NiAg5In4 (C2/m) by r²SCAN+rVV10 → electronic density of states near the Fermi level (within about 0.2 eV) 0.410 states/eV per atom
Ni7Nb (P-6m2) by mBEEF → electronic density of states near the Fermi level (within about 0.2 eV) 1.337 states/eV per atom
RbMoBr6 (R-3m) by LAK → theoretical VBM–CBM gap 0.00 eV
Ru2MnY2 (Immm) by GGA-PBEsol (remark: without LO-TO splitting) → highest phonon wavenumber at q = 0 (without LO–TO splitting) 208 cm⁻¹
C6H8N3O5Re (P-1) by rVV10 → compression modulus 15 GPa
Ba3Mg2Cu2Bi4 (P-3m1) by HSE → formation energy per atom -0.75 eV atom⁻¹
RhPtAl2 (P4/mmm) by RPA@r²SCAN → formation energy per atom -1.04 eV atom⁻¹
Al2BN2P (P3m1) by MACE-MPA-0 (machine-learned potential) → formation energy per atom -0.75 eV atom⁻¹
InScS2 (R-3m) by PET-MAD-S 1.6 (machine-learned potential) → GH 28.11 GPa, modulus of elasticity (Hill average) 71.09 GPa, second-order elastic constant C11 94.98 GPa, second-order elastic constant C12 24.49 GPa, second-order elastic constant C13 28.85 GPa, second-order elastic constant C33 99.11 GPa
Xe (P63/mmc), 8 GPa by PBEsol+D3 → theoretical Eg (direct) 6.461 eV [measured: Xe (Fm-3m) at ambient pressure: band gap 9.3 eV (6 K, Wannier fit to the exciton series in reflectivity)]
Fe5Hf (F-43m) by DFT-LDA → compression modulus 206 GPa
Cd2Hg2S2TeSe (Cm), Cm atomic arrangement by N12 (remark: doubtful: it includes the strain energy of another functional's geometry) → formation energy per atom -0.29 eV atom⁻¹
PtNi3Ba2P8 (P-4m2) by GGA-PBEsol → V/N 17.7 Å^3/atom
GaCu2Ti (Fm-3m) by PET-OMat-S (machine-learned potential) → V/N 13.6 Å^3/atom
Pt3Ag2IrMo2 (Pmm2), under uniaxial strain of -3% in the [001] direction, other dimensions fixed by r²SCAN+rVV10+SOC → electronic density of states near the Fermi level (within about 0.2 eV) 0.824 states/eV per atom
Al2Li5 (C2/c) by GGA-PBEsol → V/N 16.9 Å^3/atom